formula	symmetry	functional	mean atomic volume [Å³/atom]	measured
orthorhombic TlSrVO4	P212121, #19	r2SCAN	15.9	volume = 15.83 Å³/atom (diffraction)
monoclinic Ag4Br5F2	C2/m, #12	r2SCAN+rVV10	23.1	-
tetragonal Ba2HCl2F	P4/nmm, #129	r2SCAN	23.4	-
cubic Ti2VIr	Fm-3m, #225	r2SCAN	15.0	-